Calculated properties

Formula & Symmetry & Case & lab value & Functional & Remark & Result \\
\hline
CaZn3O4(010) & Amm2 & 11.8 Å thin film & - & HSE06@PBE & - & electron affinity 3.74 eV \\
HfN & P63/mmc & (10-10) surface, 13.6 Å film & HfN (Fm-3m): work function = 3.7 eV & AM05 & - & work function 3.06 eV \\
monoclinic WO3 & P21/c & W-site vanadium (site 1 of 2), 1 out of 8 & - & GGA-PBEsol & doubtful & net spin moment of the cell 0.333 μB; largest spin moment on one atom 0.065 μB \\
Fe3Co2 & - & (0001) film, about 8 Å thick ({111} on the underlying cubic axes), with Pd for the outermost Co & - & GGA-PBE & - & magnetic moment 2.09 μB per atom \\
In3As2Sb & P3m1 & neutral In-on-Sb antisite, 24-atom cell & - & GGA-PBEsol & - & mean outward shift of the defect site's first shell of neighbours -0.002 Å; largest shift of a host atom 0.092 Å \\
Al3P2As & C222 & neutral As antisite on the Al site (AsAl) (next to 2 As and 2 P), 24-atom cell, μi = μi(pure element) & - & SevenNet-0 (machine-learned potential) & - & formation energy 1.56 eV \\
Nowotny–Juza LiZnP & - & neutral Li antisite on the Zn site (LiZn), supercell of 24 atoms & - & r²SCAN & - & mean outward shift of the defect site's first shell of neighbours 0.034 Å; largest shift of a host atom 0.043 Å \\
GaSe(10-10) & P63/mmc & 9.9 Å thin film & - & GGA-PBE & - & surface energy 0.28 J/m² \\
cubic Mn3Ga & Fm-3m & - & Mn3Ga (I4/mmm): ordered moment = 3 μB (powder, for Mn, neutron diffraction) & GGA-PBEsol & not the ground state & mean Fermi velocity 1.522 10⁵ m/s; spin polarisation near the Fermi level 28.46 %; largest spin moment on one atom 1.177 μB \\
Ag4WO4(001) & I4/mmm & 4.8 Å thin film & - & PET-OMat-S (machine-learned potential) & - & surface energy 0.23 J/m² \\
K2NiF4 & I4/mmm & neutral Ni vacancy (VNi), supercell of 28 atoms & - & GGA-PBE & - & mean outward shift of the defect site's first shell of neighbours 0.276 Å; largest shift of a host atom 0.391 Å \\
TiSi(100) & Cmmm & 9.0 Å thin film & - & revPBE & doubtful: it includes the strain energy of another functional's geometry & surface energy 1.27 J/m² \\
MgCd3S2Se2 & P3m1 & Mg-site Cu (CuMg), 1 out of 4 & - & vdW-DF-C09 & doubtful: the moment doesn't fit the electron count, so bands are partly filled on this k-mesh & net spin moment of the cell 0.556 μB; largest spin moment on one atom 0.192 μB \\
NbW2CN2 & P-6m2 & neutral W vacancy (VW), 24-atom cell, μi = μi(pure element) & - & MS2 & doubtful: it includes the strain energy of another functional's geometry & formation energy 2.90 eV \\
orthorhombic Cd2SnO4(010) & - & 10.0 Å thin film & - & GGA-PBEsol & - & computed band gap 0.68 eV \\
Pt6ZnAl & P4/mmm & Al-site Ga (GaAl), 1 out of 4 & - & GGA-PBEsol & - & density of states within about 0.4 eV of the Fermi level 0.685 states/eV per atom \\
nevskite (BiSe) & - & Bi-site Sb (SbBi) (site 2 of 3), 1 out of 18 & - & PBE+D3(BJ) & - & lattice constant a 4.204 Å; lattice constant c 22.64 Å; mean distance from the doped site to its 6 nearest neighbours 2.918 Å; change in volume per atom -0.459 % \\
skippenite (Bi2Se2Te) & R-3m & ultrathin sheet, 2-layer stack & - & GGA-PBE & - & electron affinity 4.79 eV \\
InGa2Al3N6 & P3m1 & - & - & GGA-PBEsol & - & lattice constant a 3.200 Å; lattice constant c 15.63 Å \\
NiCu4 & - & (001) thin film, slab thickness ca. 11 Å, Miller indices {311} in the underlying cubic lattice, Al substitution at the outermost Cu positions & - & GGA-PBEsol & - & density of states within about 0.2 eV of the Fermi level 0.448 states/eV per atom \\
InAlTe2 & R-3m & neutral Al antisite on the Te site (AlTe), 28-atom cell, μi = μi(pure element) & - & GGA-PBE & - & formation energy 1.69 eV \\
beta-NiAl & - & - & - & DFT-LDA & - & density of states within about 0.2 eV of the Fermi level 0.390 states/eV per atom; mean Fermi velocity 7.717 10⁵ m/s \\
Al3InP4 & P-43m & - & - & GFN1-xTB (tight binding) & - & transverse speed of sound in a polycrystal 3.263 km/s; elastic Debye temperature 383.8 K \\
orthorhombic BaCl2 & Pnma & Ba-site La (LaBa), 12.5% La doping & - & GGA-PBEsol & - & net spin moment of the cell 0.999 μB; largest spin moment on one atom 0.220 μB \\